First-principles data

When NaAu2 (Fd-3m) (external pressure of 10 GPa) is calculated with PET-MAD-S 1.6 (machine-learned potential), the cell volume per atom is 18.3 A^3/atom. Measurements on NaAu2 (Fd-3m) at ambient pressure find a volume of 20.16 Å³/atom (diffraction). When MoWS4 (C2/m) (+0.5% biaxial strain in the (100) plane) is calculated with MACE-MPA-0+D3(BJ) (machine-learned potential), the cell volume per atom is 18.1 A^3/atom. When ordered GeSe0.5Te0.5 (R-3m) is calculated with GGA-PBEsol, the cell volume per atom is 23.4 A^3/atom. We ran PBE+D3(BJ) on PtSeTe (P3m1) ([1-100] axis strained uniaxially by +1%) and found that its cell volume per atom is 21.8 A^3/atom. We ran PET-MAD-S 1.6 (machine-learned potential) on ZrTa2 (I4/mmm) ([001] axis strained uniaxially by +1.5%) and found that its cell volume per atom is 19.9 A^3/atom. When TiIn (R-3m) is calculated with PET-MAD-S 1.6 (machine-learned potential), the cell volume per atom is 19.7 A^3/atom. We ran r²SCAN on chalcopyrite copper gallium sulfide (I-42d) and found that its cell volume per atom is 18.6 A^3/atom. In experiments on it, the volume is 18.75 Å³/atom (diffraction). We ran GGA-PBEsol on bismuth niobate (BiNbO4) (Cmmm) (external pressure of 8 GPa) and found that its cell volume per atom is 13.3 A^3/atom. In the lab, BiNbO4 (P-1) at ambient pressure shows a volume of 13.55 Å³/atom (diffraction).